Simulation summary

PBE+D3(BJ) run on Sr6SnPbO2 (Fm-3m) finished: bulk modulus B = 48 GPa
DFT-PBE run on TiSiC2 (P3m1), neutral point defect V_C (site 6 of 8), supercell of 48 atoms finished: mean outward relaxation of the nearest neighbours around the defect = -0.033 angstrom, maximum change in position of a host atom = 0.078 angstrom
r2SCAN+D3(BJ) run on Nb2W2SSe7 (Pm) finished: lattice parameter a = 5.820 angstrom, lattice constant b = 3.358 angstrom, unit-cell edge length c = 12.87 angstrom, cell angle beta (conventional cell) = 90.13 °
PBE0@PBE run on orthorhombic germanium(II) sulfide, 2D slab, 1-layer finished: theoretical E_g^dir = 3.196 eV [measured: bulk GeS (Pnma): smallest direct gap = 1.6 eV (single crystal, room-temperature absorption)]
PET-OMat-S (machine-learned potential) run on zircon-type lutetium vanadate (I4_1/amd) finished: maximum phonon frequency at Γ (simulation cell) = 879.0 cm^-1
DFT (LDA) run on MoVS4 (P-6m2), neutral S vacancy (next to 3 V), 24-atom cell finished: density of states N(E) averaged over approximately E_F ± 0.4 eV = 0.240 states/eV per atom
DFT-PBEsol run on HfZr2TiSi4 (Pm), point defect Nb_Ti, 1 out of 4 finished: substitutional energy = 0.2 eV
DFT-PBE run on 4H-metallic silver, (0001) surface plane, slab thickness = 12.1 Å finished: E_surf = 0.7 J/m² [measured: Ag (Fm-3m): mean surface energy = 1.14 J/m² (crystal-vapour)]
PBE0@PBE run on wurtzite GaAs (P63mc), (10-10) surface, 10.4 Å film finished: ionization potential = 5.6 eV [measured: GaAs (F-43m): ionisation energy = 5.47 eV (vacuum-cleaved surface)]
DFT-PBEsol run on ScIn2AlO6 (R3) finished: lattice parameter a = 5.272 angstrom, unit-cell edge length c = 14.05 angstrom
DFT (LDA) run on CsBa2 (P6_3/mmc) finished: lattice parameter a = 8.304 angstrom, unit-cell edge length c = 13.56 angstrom, theoretical density = 3.344 g cm⁻³, ⟨d_NN⟩ = 4.379 angstrom, mean interatomic distance between barium and its 6 nearest neighbouring atoms = 4.154 angstrom
DFT-PBEsol run on AlSc2InN4 (I4/mmm), point defect S_N (next to 1 Al, 1 In and 4 Sc), 1 out of 16 finished: lattice parameter a = 4.482 angstrom, unit-cell edge length c = 8.978 angstrom, mean dopant–neighbour distance over the 6 closest atoms = 2.406 angstrom, relative change in mean atomic volume = 3.694 %
PBE0 run on MgCdO2 (Pm) finished: theoretical E_gap = 2.8 eV
HSEsol run on NiAs-type MgTe (P63/mmc), (10-10) surface, 11.0 Å film finished: theoretical E_g^dir = 2.296 eV [measured: bulk MgTe (F-43m): band gap = 3.67 eV (2 K)]
DFT-PBEsol run on Cs4HfZrI12 (R-3m), neutral point defect V_Cs (site 1 of 2), supercell of 36 atoms finished: mean outward relaxation of the nearest neighbours around the defect = -0.002 angstrom, maximum change in position of a host atom = 0.090 angstrom
DFT-PBEsol run on NbSiC2 (P3m1) finished: lattice parameter a = 3.207 angstrom, unit-cell edge length c = 16.35 angstrom
DFT-PBEsol run on Hg2SeTe (R3m), point defect Cu_Hg (next to 3 Se and 1 Te), 1 out of 14 finished: lattice parameter a = 4.413 angstrom, unit-cell edge length c = 21.89 angstrom, mean dopant–neighbour distance over the 4 closest atoms = 2.455 angstrom, relative change in mean atomic volume = -3.180 %
DFT-r2SCAN run on Ti3WC2 (Ima2), N substituting for C (next to 4 Ti and 2 W), 1 in 8 finished: substitutional energy = -1.3 eV
DFT-HSE06 run on ScAlN2 (P4/mmm), (1 1 0) surface plane, slab thickness = 10.7 Å finished: theoretical E_gap = 2.5 eV
DFT-PBE run on TiGeO4 (Cmmm), neutral Ge vacancy, 24-atom cell, from the pure elements finished: energy of formation = 10.1 eV
DFT-HSE06 run on tetragonal barium tin tetrafluoride (remark: doubtful: the step to a band edge, which was taken from another method's bands, may not hold here) finished: theoretical E_g^dir = 4.550 eV
r2SCAN+D3(BJ) run on chalcopyrite ZnSnAs2 (I-42d) finished: enthalpy of formation = -0.2 eV per atom [measured: formation enthalpy = -58.6 kJ/mol]
DFT-PBE run on Cu2Ga2SeS3 (I4/mmm) (remark: doubtful: it includes the strain energy of another functional's geometry) finished: enthalpy of formation = -0.2 eV per atom
PET-OMat-S (machine-learned potential) run on CaMgSi (Pnma), (001) surface, 16.5 Å film finished: E_surf = 0.8 J/m²
DFT (LDA) run on BaHfO2 (R3m), (11-20) surface plane, slab thickness = 5.5 Å finished: ionization potential = 1.9 eV
DFT (LDA) run on MnFe5Se6 (P-3m1) finished: lattice parameter a = 3.483 angstrom, unit-cell edge length c = 15.52 angstrom
DFT (LDA) run on rutile iridium(IV) oxide finished: density of states N(E) averaged over approximately E_F ± 0.2 eV = 0.454 states/eV per atom
DFT-PBEsol run on Au2P3 (C2/m) finished: theoretical energy gap between occupied and unoccupied states = 0.000 eV
PBE+D4 run on MgCd3S4 (Amm2), neutral point defect Mg_i, 32-atom cell, μ_i = μ_i(pure element) (remark: doubtful: it includes the strain energy of another functional's geometry) finished: energy of formation = 1.2 eV
DFT-PBE run on HfZr2SnO8 (P-42m) (remark: doubtful) finished: hole effective mass (harmonic mean over directions) = 1.924 mₑ
DFT-PBE run on NaBaP (P-62m), (10-10) surface plane, slab thickness = 13.6 Å finished: electron affinity χ = 1.8 eV
vdW-DF-cx run on NaMo3Se3 (P6_3/m), (0001) surface plane, slab thickness = 6.8 Å finished: workfunction = 4.1 eV